{"compound": "intermetallic Fe2Co2NiAl5", "space_group": "R-3m, No. 166", "method": "r²SCAN", "volume per atom [A^3/atom]": 11.3}
{"compound": "Cu2PtSiSe4", "space_group": "I-42m, No. 121", "method": "HSE06", "volume per atom [A^3/atom]": 21.2}
{"compound": "aluminum titanium nitride Al3TiN4", "space_group": "Pmn21, No. 31", "method": "r²SCAN", "volume per atom [A^3/atom]": 11.0}
{"compound": "titanium sulfide TiS2", "space_group": "R-3m, No. 166", "expt.": "TiS2 (C2/m): volume 39.12 Å³/atom (diffraction)", "method": "HSE06+D3", "volume per atom [A^3/atom]": 19.7}
{"compound": "NdCdAsO", "space_group": "R-3m, No. 166", "method": "r²SCAN", "volume per atom [A^3/atom]": 20.7}
{"compound": "Mn2Fe2BSb2", "space_group": "I4/m, No. 87", "method": "r²SCAN", "volume per atom [A^3/atom]": 14.7}
{"compound": "BeGaPTe", "space_group": "R3m, No. 160", "method": "r2SCAN+rVV10", "volume per atom [A^3/atom]": 21.2}
{"compound": "SnHPO3", "space_group": "P-1, No. 2", "expt.": "SnHPO3 (Cc): volume 14.62 Å³/atom (295 K, diffraction)", "method": "r²SCAN", "volume per atom [A^3/atom]": 18.5}
{"compound": "Rh3In5AlTe", "space_group": "Fmm2", "method": "PBEsol", "volume per atom [A^3/atom]": 19.8}
{"compound": "pyrochlore-type La2Zr2O7", "expt.": "volume 14.35 Å³/atom (diffraction)", "method": "r²SCAN", "volume per atom [A^3/atom]": 14.4}
{"compound": "Co2TcO4(OH)3", "space_group": "R-3", "method": "r2SCAN+U+rVV10", "volume per atom [A^3/atom]": 11.0}
{"compound": "Hf2Zr4Ru5Pd2Ag2", "space_group": "I4/mmm, No. 139", "method": "r²SCAN", "volume per atom [A^3/atom]": 17.2}